Calculated properties

Ti2BTe (R-3m) by DFT-PBEsol → atomic volume 15.8 A^3/atom
HfSi (Fm-3m) by DFT-PBEsol → atomic volume 18.6 A^3/atom [experimental value: HfSi (Pnma): volume 16.97 Å³/atom (diffraction)]
Pd5GaP (P4/mmm) by DFT-PBEsol → atomic volume 14.5 A^3/atom
In2AlGaNAs3 (Cm) by DFT (LDA) → atomic volume 21.1 A^3/atom
WTi4 (C2/m) by HSE03 → atomic volume 16.8 A^3/atom
BAl4As4Sb (I-4m2) by PET-OMAD-S+D3(BJ) (machine-learned potential) → atomic volume 21.4 A^3/atom
PtNi5 (Cmmm) by EAM (force field) → atomic volume 11.2 A^3/atom
PtCd2In (P4/mmm) by DFT-r2SCAN → atomic volume 19.0 A^3/atom
BaTaO3 (P4/mmm) by DFT (LDA) → atomic volume 13.2 A^3/atom
ZnAg3 (Pm-3m) by DFT-r2SCAN → atomic volume 16.5 A^3/atom
Co3RhSi8 (P422) by SevenNet-l3i5 (machine-learned potential) → atomic volume 12.6 A^3/atom
Au4Al3 (I4/mmm) by EAM (force field) (remark: doubtful: it relaxed to a cell whose proportions differ from the given one's by over 8%) → atomic volume 17.5 A^3/atom
Zn2SnO4 (Cmmm) by DFT-PBEsol → atomic volume 11.8 A^3/atom
RbNaCdSe2 (I-4m2) by mBEEF → atomic volume 30.1 A^3/atom
Ga3PAs2 (Imm2) by BLYP+D3(BJ) → atomic volume 22.3 A^3/atom
MgCu2SiS2Se2 (Fmm2) by DFT-HSE06 → atomic volume 20.5 A^3/atom
Cs2BaCaZnSe4 (Cm) by PET-OMAD-S (machine-learned potential) → atomic volume 35.1 A^3/atom
HfTi2Te6 (P-31m), -1% biaxial strain in the (0001) plane by r²SCAN+D3(BJ) → atomic volume 27.9 A^3/atom
ScAuS2 (R3m) by AM05 → atomic volume 19.9 A^3/atom
Zr2CB (Pmma) by SevenNet-0 (machine-learned potential) → atomic volume 13.9 A^3/atom
Nb3In (Pm-3n), at 6 GPa by r²SCAN+SOC → atomic volume 18.1 A^3/atom [experimental value: Nb3In (Pm-3n) at ambient pressure: volume 18.64 Å³/atom (diffraction)]
MgHfSe3 (R-3) by DFT-PBEsol → atomic volume 23.4 A^3/atom
BeHg2S3 (Imm2) by DFT-r2SCAN → atomic volume 21.4 A^3/atom
ferroelectric LiTaO3, uniaxially strained by -1.5% along [0001] by MS1 → atomic volume 10.5 A^3/atom [experimental value: unstrained LiTaO3 (R3c): volume 10.56 Å³/atom (diffraction)]